crystal, space group, system, functional, total (electronic + ionic) dielectric constant, expt.
ZnC4H4S4, C2, -, r2SCAN meta-GGA, 5, -
Sc2O3, C2/m, -, DFT (PBEsol), 20, Sc2O3 (Ia-3): static permittivity 14
KBrF2, P63/mmc, same cell size and shape as RbBrF2, r2SCAN meta-GGA, 7, -
ZnIn2S2TeSe, P1, -, r2SCAN meta-GGA, 10, -
In2GaAl3P6, C222, -, DFT (PBEsol), 12, -
LuInB2O6, R-3, -, DFT (PBEsol), 11, -
tetragonal KN3, I4/mcm, -3% uniaxial strain along [100], DFT (PBEsol), 6, unstrained KN3 (I4/mcm): static permittivity 6.9
Li6PO5I, F-43m, -, r2SCAN+D4, 7, -
Y6MoO12, R-3, -, DFT (PBEsol), 27, -
SnSi5C6, P3m1, -, r2SCAN+D3(BJ), 10, -
Mg2C, Fm-3m, -, r2SCAN meta-GGA, 15, -
ordered KLiSe0.5Te0.5, P4mm, +1.2% [110] uniaxial strain, r2SCAN+D3(BJ), 8, -
LuScTa2O8, C2, same cell size and shape as YLuTa2O8, r2SCAN meta-GGA, 31, -
lithium aluminum iodide, I-4, -, DFT (PBEsol), 5, -
In2Ga2AlP5, Imm2, -, r2SCAN meta-GGA, 12, -
Ba2Ag5LaSe5S, Cm, -0.5% biaxial strain in the (010) plane, r2SCAN meta-GGA, 14, -